As measured, Sr3Ti2O7 (I4/mmm) has a volume of 12.92 Å³/atom (diffraction). According to r2SCANh, Ruddlesden–Popper Sr3Ti2O7 has an average volume per atom of 12.8 Å³/atom.